Simulation summary

hafnium germanate in P-4m2, at 4 GPa by PBE → cell volume per atom 10.6 Å³/atom; vs observed: HfGeO4 (I41/a) at ambient pressure: volume = 10.34 Å³/atom (diffraction)
BaSrNb2O6 in Fm-3m by PBEsol (remark: doubtful: it includes the strain energy of another functional's geometry) → ΔE_f -2.88 eV/atom
Ba3Zr2Te7 in I4/mmm by PET-MAD-S 1.6 (machine-learned potential) → lowest Γ-point phonon frequency excluding acoustic modes (imaginary reported as negative) -37.90 1/cm
Cd5MgS2Se4 in P3m1 by PET-OMat-S (machine-learned potential) → cell volume per atom 28.1 Å³/atom